Calculated properties

- HfRh<sub>2</sub>Ga (I4/mmm): PBEsol lowest ω<sub>opt</sub>(Γ) (< 0 if imaginary) 137.8 cm⁻¹, ρ<sub>ph</sub>(300 K) in the ab plane 64.59 μΩ-cm, ρ<sub>c</sub> (phonon-limited, 300 K) 5.430 μΩ-cm, dimensionless electron–phonon coupling λ<sub>el</sub>-ph 0.243, electron MFP at 300 K 13.49 nm
- Au<sub>3</sub>Cu<sub>5</sub> (Cmmm), at 3 GPa: r2SCAN V/N 14 Å³/atom
- Ni6In2C (Fm-3m): HSE06 enthalpy of formation -0.1 eV per atom
- zincblende AlN: GW (G0W0@HSE06) theoretical minimum direct band gap 6.463 eV; vs experiment: AlN (F-43m): smallest direct gap = 5.93 eV (film, spectroscopic ellipsometry)
- MgIn<sub>2</sub>SnO<sub>6</sub> (R3), +0.5% uniaxial strain along [1-100]: PBEsol theoretical minimum direct band gap 1.841 eV
- Pb<sub>3</sub>MgSe<sub>4</sub> (R-3m): PBEsol G<sub>VRH</sub> 28.43 GPa, Young's modulus (Voigt–Reuss–Hill average) 72.99 GPa, elastic stiffness coefficient c<sub>11</sub> 88.18 GPa, elastic stiffness coefficient c<sub>12</sub> 35.41 GPa, elastic stiffness coefficient c<sub>13</sub> 43.56 GPa
- CdAlSbTe (R3m): PBEsol theoretical minimum direct band gap 0.940 eV
- MgSc2Zn (P4mm): r2SCAN basal-plane ρλ 9.943 10⁻¹⁶ Ω m², c-axis resistivity–mean free path product 26.01 10⁻¹⁶ Ω m²
- Fe<sub>3</sub>PtMn<sub>2</sub> (Cmmm): MACE-MPA-0 (machine-learned potential) V/N 12 Å³/atom
- ScYAl<sub>2</sub>N<sub>4</sub> (P2/m): PBEsol lowest ω<sub>opt</sub>(Γ) (< 0 if imaginary) 123.5 cm⁻¹
- WN (P6<sub>3</sub>mc): MACE-MPA-0 (machine-learned potential) (remark: doubtful) lowest ω<sub>opt</sub>(Γ) (< 0 if imaginary) 80.16 cm⁻¹
- ordered LiMg<sub>0.5</sub>Hg<sub>0.5</sub>F<sub>3</sub> (R3), +3% uniaxial strain along [0001], other dimensions held: r2SCAN theoretical minimum direct band gap 3.688 eV
- Ag3Al (P63/mmc): r2SCAN enthalpy of formation 0.0 eV per atom
- MnAlF<sub>5</sub> (Immm), +2.4% biaxial strain in the (100) plane: WC lowest ω<sub>opt</sub>(Γ) (< 0 if imaginary) 83.26 cm⁻¹
- MgScCu (P-62m): HSE06 near-Fermi-level density of states (DOS, window half-width ≈ 0.2 eV) 0.679 states/eV per atom
- Zn2GaPN4 (I-4), +1% biaxial strain in the (001) plane: PBEsol+U V/N 10 Å³/atom